When orthorhombic CoSiZr [Pnma, #62] is calculated with r2SCAN meta-GGA, the αV/3 at 1000 K is 8.3 ppm/°C and the αV/3 at 1300 K is 8.2 ppm/°C.
When triclinic AlGa₃O₆ [P-1, #2] is calculated with r2SCAN meta-GGA, the αV/3 at 200 K is 3.4 ppm/°C, the αV/3 at 300 K is 5.0 ppm/°C, the αV/3 at 400 K is 5.9 ppm/°C, the αV/3 at 500 K is 6.4 ppm/°C, the αV/3 at 700 K is 6.9 ppm/°C and the αV/3 at 1000 K is 7.2 ppm/°C.
Measurements on Dy2O3 (Ia-3) find a linear thermal expansion coefficient of 7.5 10⁻⁶/K (293 K). We ran r2SCAN meta-GGA on B-type Dy₂O₃ and found that its αV/3 at 100 K is 3.5 ppm/°C, its αV/3 at 200 K is 6.5 ppm/°C, its αV/3 at 300 K is 7.8 ppm/°C, its αV/3 at 400 K is 8.5 ppm/°C, its αV/3 at 500 K is 8.8 ppm/°C and its αV/3 at 700 K is 9.2 ppm/°C.
We ran r2SCAN meta-GGA on half-Heusler MgPdSb [F-43m, #216] and found that its αV/3 at 1000 K is 14.3 ppm/°C and its αV/3 at 1300 K is 14.4 ppm/°C.
We ran r2SCAN meta-GGA on tetragonal As₂EuFe₂ [I4/mmm, #139] and found that its αV/3 at 1000 K is 14.4 ppm/°C.
When B20 FeGe [P213] is calculated with r2SCAN meta-GGA, the αV/3 at 100 K is 12.0 ppm/°C, the αV/3 at 200 K is 17.2 ppm/°C, the αV/3 at 300 K is 18.6 ppm/°C, the αV/3 at 400 K is 19.1 ppm/°C, the αV/3 at 500 K is 19.4 ppm/°C and the αV/3 at 700 K is 19.7 ppm/°C.
When rhombohedral SSe₄Zn₅ [R3m, #160] is calculated with r2SCAN meta-GGA, the αV/3 at 1000 K is 8.5 ppm/°C and the αV/3 at 1300 K is 8.5 ppm/°C.
When V2Co21B6 [Fm-3m] is calculated with r2SCAN meta-GGA, the αV/3 at 1000 K is 10.9 ppm/°C and the αV/3 at 1300 K is 11.0 ppm/°C.
In the lab, AlTi4N3 (P63/mmc) shows a linear thermal expansion coefficient of 9.7 10⁻⁶/K (dilatometry). We ran r2SCAN meta-GGA on AlTi4N3 [P63/mmc] and found that its αV/3 at 200 K is 5.5 ppm/°C, its αV/3 at 300 K is 7.2 ppm/°C, its αV/3 at 400 K is 8.0 ppm/°C, its αV/3 at 500 K is 8.5 ppm/°C, its αV/3 at 700 K is 9.0 ppm/°C and its αV/3 at 1000 K is 9.3 ppm/°C.
As measured, NNi3 (hexagonal, P6322) has a linear thermal expansion coefficient of 13 10⁻⁶/K. We ran r2SCAN meta-GGA on hexagonal NNi₃ and found that its αV/3 at 100 K is 5.0 ppm/°C, its αV/3 at 200 K is 8.3 ppm/°C, its αV/3 at 300 K is 9.7 ppm/°C, its αV/3 at 400 K is 10.5 ppm/°C, its αV/3 at 500 K is 10.9 ppm/°C and its αV/3 at 700 K is 11.3 ppm/°C.
In the lab, InLaO3 (Pnma) shows a linear thermal expansion coefficient of 8.4 10⁻⁶/K (polycrystal, 300 to 1100 K, quartz dilatometer). We ran r2SCAN meta-GGA on perovskite InLaO₃ and found that its αV/3 at 100 K is 3.7 ppm/°C, its αV/3 at 200 K is 6.4 ppm/°C, its αV/3 at 300 K is 7.8 ppm/°C, its αV/3 at 400 K is 8.4 ppm/°C, its αV/3 at 500 K is 8.7 ppm/°C and its αV/3 at 700 K is 9.1 ppm/°C.
When cubic BeTe₄Zn₃ [P-43m, #215] is calculated with r²SCAN+rVV10, the αV/3 at 100 K is 4.6 ppm/°C, the αV/3 at 200 K is 7.6 ppm/°C, the αV/3 at 300 K is 8.5 ppm/°C, the αV/3 at 400 K is 8.9 ppm/°C, the αV/3 at 500 K is 9.1 ppm/°C and the αV/3 at 700 K is 9.3 ppm/°C.
We ran r2SCAN meta-GGA on cubic C₃Y₄ [I-43d, #220] and found that its αV/3 at 1000 K is 10.5 ppm/°C and its αV/3 at 1300 K is 10.6 ppm/°C.
Measurements on Ni (Fm-3m) find a linear thermal expansion coefficient of 13.3 10⁻⁶/K (>99% pure). We ran r2SCAN meta-GGA on Ni [Fm-3m] and found that its αV/3 at 100 K is 5.7 ppm/°C, its αV/3 at 200 K is 9.7 ppm/°C, its αV/3 at 300 K is 10.9 ppm/°C, its αV/3 at 400 K is 11.4 ppm/°C, its αV/3 at 500 K is 11.6 ppm/°C and its αV/3 at 700 K is 11.9 ppm/°C.
We ran r2SCAN meta-GGA on Pd2MnSn [Fm-3m] and found that its αV/3 at 1000 K is 16.5 ppm/°C.
When orthorhombic B₄Mn [Pnnm, #58] is calculated with r2SCAN meta-GGA, the αV/3 at 1300 K is 8.7 ppm/°C.
When monoclinic LaO₁₂Y₇ [C2/c, #15] is calculated with r2SCAN meta-GGA, the αV/3 at 1000 K is 8.1 ppm/°C and the αV/3 at 1300 K is 8.2 ppm/°C.
We ran r2SCAN meta-GGA on cubic Al₃As₄In [P-43m, #215] and found that its αV/3 at 1000 K is 5.8 ppm/°C and its αV/3 at 1300 K is 5.9 ppm/°C.
When stannite-type Cu₂HgS₄Sn is calculated with r2SCAN meta-GGA, the αV/3 at 100 K is 4.6 ppm/°C, the αV/3 at 200 K is 8.5 ppm/°C, the αV/3 at 300 K is 9.8 ppm/°C, the αV/3 at 400 K is 10.3 ppm/°C, the αV/3 at 500 K is 10.5 ppm/°C and the αV/3 at 700 K is 10.8 ppm/°C.
When α-OSn [P4/nmm, #129] is calculated with r²SCAN+rVV10, the αV/3 at 100 K is 11.4 ppm/°C, the αV/3 at 200 K is 15.4 ppm/°C, the αV/3 at 300 K is 16.8 ppm/°C, the αV/3 at 400 K is 17.4 ppm/°C and the αV/3 at 500 K is 17.6 ppm/°C.
Experimentally, MoSe2 (P63/mmc) has a linear thermal expansion coefficient of 7.2 10⁻⁶/K (in the basal plane, 293 to 1073 K, X-ray diffraction). When 2H-MoSe₂ is calculated with r²SCAN+rVV10, the αV/3 at 100 K is 4.9 ppm/°C, the αV/3 at 200 K is 6.6 ppm/°C, the αV/3 at 300 K is 7.1 ppm/°C, the αV/3 at 400 K is 7.3 ppm/°C, the αV/3 at 500 K is 7.4 ppm/°C and the αV/3 at 700 K is 7.5 ppm/°C.
When Fe3Si (Fm-3m) is measured, the linear thermal expansion coefficient is 11 10⁻⁶/K (BiF3 type (D03)). When D03 Fe₃Si is calculated with r2SCAN meta-GGA, the αV/3 at 100 K is 9.7 ppm/°C, the αV/3 at 200 K is 15.0 ppm/°C, the αV/3 at 300 K is 16.8 ppm/°C, the αV/3 at 400 K is 17.5 ppm/°C, the αV/3 at 500 K is 17.9 ppm/°C and the αV/3 at 700 K is 18.4 ppm/°C.
We ran r2SCAN meta-GGA on 2H-CuO₂Y [P6₃/mmc, #194] and found that its αV/3 at 1000 K is 4.1 ppm/°C and its αV/3 at 1300 K is 4.2 ppm/°C.
We ran r2SCAN meta-GGA on pyrochlore Ir₂O₇Y₂ and found that its αV/3 at 1000 K is 8.4 ppm/°C and its αV/3 at 1300 K is 8.4 ppm/°C.
We ran r2SCAN meta-GGA on L21 GaHfNi₂ and found that its αV/3 at 1000 K is 12.8 ppm/°C and its αV/3 at 1300 K is 12.9 ppm/°C.
When Ni₁₆Si₇Ta₆ G phase is calculated with r2SCAN meta-GGA, the αV/3 at 100 K is 4.4 ppm/°C, the αV/3 at 200 K is 7.2 ppm/°C, the αV/3 at 300 K is 8.2 ppm/°C, the αV/3 at 400 K is 8.6 ppm/°C, the αV/3 at 500 K is 8.9 ppm/°C and the αV/3 at 700 K is 9.1 ppm/°C.
We ran r2SCAN meta-GGA on cubic O₈SnSr₆ [Fm-3m, #225] and found that its αV/3 at 1000 K is 11.7 ppm/°C and its αV/3 at 1300 K is 11.8 ppm/°C.
Measurements on Lu2Si2O7 (C2/m) find a linear thermal expansion coefficient of 5.4 10⁻⁶/K (polycrystal, 295 to 1523 K, dilatometry up to 1250 °C). We ran r2SCAN meta-GGA on Lu2Si2O7 [C2/m] and found that its αV/3 at 200 K is 1.1 ppm/°C, its αV/3 at 300 K is 2.0 ppm/°C, its αV/3 at 400 K is 2.6 ppm/°C, its αV/3 at 500 K is 3.0 ppm/°C, its αV/3 at 700 K is 3.4 ppm/°C and its αV/3 at 1000 K is 3.7 ppm/°C.
We ran r2SCAN meta-GGA on tetragonal Ge₂Hf₃ [P4/mbm, #127] and found that its αV/3 at 100 K is 5.7 ppm/°C, its αV/3 at 200 K is 7.6 ppm/°C, its αV/3 at 300 K is 8.0 ppm/°C, its αV/3 at 400 K is 8.2 ppm/°C, its αV/3 at 500 K is 8.3 ppm/°C and its αV/3 at 700 K is 8.4 ppm/°C.
When BaAg2Sn2 [I4/mmm] is calculated with r2SCAN meta-GGA, the αV/3 at 100 K is 14.6 ppm/°C, the αV/3 at 200 K is 16.6 ppm/°C, the αV/3 at 300 K is 17.1 ppm/°C, the αV/3 at 400 K is 17.3 ppm/°C, the αV/3 at 500 K is 17.4 ppm/°C and the αV/3 at 700 K is 17.5 ppm/°C.
We ran r²SCAN+rVV10 on cubic Al₃InSb₄ [P-43m, #215] and found that its αV/3 at 100 K is 1.5 ppm/°C, its αV/3 at 200 K is 3.9 ppm/°C, its αV/3 at 300 K is 4.7 ppm/°C, its αV/3 at 400 K is 5.1 ppm/°C, its αV/3 at 500 K is 5.2 ppm/°C and its αV/3 at 700 K is 5.4 ppm/°C.
When cubic C₈TaTi₇ [Fm-3m, #225] is calculated with r2SCAN meta-GGA, the αV/3 at 100 K is 1.7 ppm/°C, the αV/3 at 200 K is 4.3 ppm/°C, the αV/3 at 300 K is 5.9 ppm/°C, the αV/3 at 400 K is 6.7 ppm/°C, the αV/3 at 500 K is 7.2 ppm/°C and the αV/3 at 700 K is 7.6 ppm/°C.